DFT results

According to MACE-MPA-0 (machine-learned potential), O₆PbSn₂Sr (Pmm2) has a shear modulus (Hill average) of 71.65 GPa, a Young's modulus (Hill average) of 179.0 GPa, a Poisson's ratio (Hill average) of 0.249, a longitudinal speed of sound in a polycrystal of 5.387 km/s, a transverse speed of sound in a polycrystal of 3.113 km/s and an elastic Debye temperature of 425.8 K. At the PBEsol level, N₃TaVW (Amm2) shows a density of states within about 0.2 eV of the Fermi level of 0.401 states/eV per atom. According to PBE+D2, Cd₂O₇Zn₅ (R3m) (remark: doubtful: it includes the strain energy of another functional's geometry) has a formation energy of -1.32 eV per atom. According to PET-OMat-S (machine-learned potential), GeSi (Cm) has a formation energy of 0.02 eV per atom. At the PBEsol level, Ag₃Fe (Pm3̄m) (remark: not the ground state; doubtful: it includes the strain energy of another functional's geometry) shows a formation energy of 0.41 eV per atom. According to PBE0@PBE, a two-dimensional (2D) nanosheet of SSe₃Zr₂ has an electron affinity of 4.50 eV. At the PBEsol level, spinel Co2TiO4 (Fd-3m) (at 10 GPa) shows a net magnetic moment of 0.86 μB per atom. According to MACE-MPA-0 (machine-learned potential), GeMnO₄ (Cmmm) (remark: not the ground state) has a volume of 9.7 Å³ per atom. According to PET-MAD-S 1.6 (machine-learned potential), N₂ScY (P3m1) (+1% biaxial strain in the (0001) plane) has a volume of 13.2 Å³ per atom. At the SevenNet-0 (machine-learned potential) level, Cu₅Ni₃ (P2/m) (+0.75% biaxial strain in the (010) plane) shows an energy relative to the unstrained cell of 0.769 meV/atom and a mean in-plane stress, positive in tension of 1.447 GPa. According to PET-OMat-S+D3(BJ) (machine-learned potential), alpha-Ge₃N₄ (-1% uniaxial strain along [0001]) has a volume of 12.5 Å³ per atom. According to PBE, MnNi₆Pd (P4/mmm) has a density of 9.059 g/cm³, a mean distance to the nearest neighbour of 2.529 Å, a lattice constant a of 5.117 Å, a lattice constant c of 3.594 Å and a mean distance from the Pd site to its 12 nearest neighbours of 2.569 Å. At the GFN1-xTB (tight binding) level, SnSi5C6 (P3m1) shows a mean electron effective mass of 0.83 electron masses. At the PBE level, K6ZnSe4 (P63mc) (at 1.5 GPa) shows a volume of 31.2 Å³ per atom. According to PBEsol, BaCaO₆Zr₂ (P4/mmm) has a theoretical smallest direct gap of 3.454 eV. According to r2SCAN, CsMnVF6 (Imma) has a net magnetic moment of 0.00 μB per atom. According to PBE, Fe₂Si₂Y (I4/mmm) has a volume of 15.0 Å³ per atom. At the PBE level, wurtzite AlP (P6₃mc) shows a theoretical band gap of 1.95 eV. In experiments on AlP (F-43m), the band gap is 2.45 eV (300 K, indirect). At the PBEsol level, TaNb3P4 (C2) (-2% uniaxial strain along [100]) shows a volume of 15.4 Å³ per atom. According to WC, Pb2ZrRuO6 (C2/m) has a density of states within about 0.2 eV of the Fermi level of 0.297 states/eV per atom, a spin polarisation near the Fermi level of -93.34 % and a largest spin moment on one atom of 1.325 μB. According to r2SCAN, NZr (P6₃/mmc) (+0.5% uniaxial strain along [0001]) has a density of states within about 0.2 eV of the Fermi level of 0.272 states/eV per atom, an energy relative to the unstrained cell of 0.466 meV/atom and a uniaxial stress, positive in tension of 2.536 GPa. According to TPSS, HfNb₂O₉Pb₃ (Cmmm) has a theoretical band gap of 0.00 eV. According to PBE, CrN (P6̄m2) has a volume of 8.1 Å³ per atom. In the lab, CrN (Fm-3m) shows a volume of 8.92 Å³/atom (diffraction). According to PBEsol, Ba₂O₉SrTi₃ (Cmm2) (-1.2% biaxial strain in the (010) plane) has a longest distance from O to its first shell of neighbours of 1.987 Å and a strain normal to the (010) plane of 0.702 %.